At the GGA-PBEsol level, monoclinic SrGaP2O8 [C2/m] shows a calculated band gap of 0.00 eV.
According to GW (G0W0@PBEsol), tetragonal magnesium zinc oxide MgZn2O3 [I-4m2] (+2% biaxial strain in the (110) plane) has a calculated band gap of 2.86 eV. In experiments on MgZn2O3 (alloy, P63mc), the band gap is 3.99 eV (film, optical transmission).
According to HISS, orthorhombic C14H8Se2 [Pbca] (at 1 GPa) has a calculated band gap of 3.43 eV.
At the WC level, hexagonal magnesium nitride Mg3N2 [P6_3/mmc] shows a calculated band gap of 1.35 eV. Experimentally, Mg3N2 (anti-bixbyite, Ia-3) has a band gap of 2.8 eV.
According to HSE, orthorhombic Sr-Mg-Bi compound Sr2MgBi2 [Cmc2_1] has a calculated band gap of 1.04 eV.
According to DFT-LDA, trigonal vanadium hafnium platinum selenide VHfPtSe6 [P3m1] has a calculated band gap of 0.00 eV.
At the TM level, orthorhombic ordered Ti0.75Hf0.25C [Cmmm] (-3% biaxial strain in the (001) plane) shows a calculated band gap of 0.00 eV.
At the r2SCAN+SOC level, Zr3NbMg2C2 [P-6m2] shows a calculated band gap of 0.00 eV.
According to r²SCAN, cubic magnesium lanthanum oxide MgLa3O [Pm-3m] (at 2 GPa) has a calculated band gap of 0.00 eV.
At the mBEEF level, cubic Nb-Al-Au compound Nb6AlAu [Pm-3] shows a calculated band gap of 0.00 eV.
At the HSE level, tetragonal cobalt boride Co2B [I4/mcm] (at 5 GPa) shows a calculated band gap of 0.00 eV. In the lab, Co2B (I4/mcm) at ambient pressure shows a band gap of 0 eV (a metal, no gap).
According to optB88-vdW, monoclinic Ag-Cu compound Ag9Cu [C2/m] (+1% uniaxial strain along [001]) has a calculated band gap of 0.00 eV.
According to GGA-PBEsol, orthorhombic TaMoRuCo4Rh [Amm2] (-3% uniaxial strain along [100]) has a calculated band gap of 0.00 eV.
According to DFT-LDA, triclinic Na4Li4HfTiO8 [P-1] has a calculated band gap of 2.79 eV.
At the HSE06+D3(BJ) level, monoclinic SbAs5S3Se6 [Cm] (+3% uniaxial strain along [100]) shows a calculated band gap of 0.97 eV.
At the AM05 level, tetragonal La-Zn-Al compound La2Zn5Al3 [P-4m2] (at 4.5 GPa) shows a calculated band gap of 0.00 eV.